DFT results

HSE06 run on CsRb₃Gd₄O₈ (R3̄m, no. 166) finished: electron effective mass = 0.54 electron masses
PBEsol run on BaZn₂As₂ (P3̄m1, no. 164), -2% (0001) biaxial strain finished: volume = 22.8 Å³ per atom; vs experimental value: unstrained BaZn2As2 (Pnma): volume = 23.19 Å³/atom (diffraction)
PBEsol run on SrCu₂O₃ (Pmmn, no. 59) finished: formation energy = -1.39 eV per atom
SevenNet-0 (machine-learned potential) run on K₆H₂ClF₃ (Cm, no. 8) finished: lowest optical phonon at the zone centre (negative if imaginary) = 48.83 cm⁻¹
TM run on Sn₂VSSe₅ (P3m1, no. 156) (remark: doubtful: it includes the strain energy of another functional's geometry) finished: formation energy = -0.51 eV per atom
r²SCAN run on Cs₄RbAuO₂Te (P4/mmm, no. 123) finished: formation energy = -1.19 eV per atom
PBEsol run on Sr2Pd4As3Pb (P-4m2), -2.25% biaxial strain in the (110) plane, other dimensions held finished: density of states within about 0.2 eV of the Fermi level = 0.532 states/eV per atom, mean in-plane stress, positive in tension = -5.388 GPa
PBEsol run on ZnTe (zinc telluride) (P6₄22, no. 181), at 8 GPa finished: hole mass (harmonic mean over directions) = 0.247 m_e; vs experimental value: ZnTe (F-43m) at ambient pressure: hole mass = 0.6 m_e (300 K)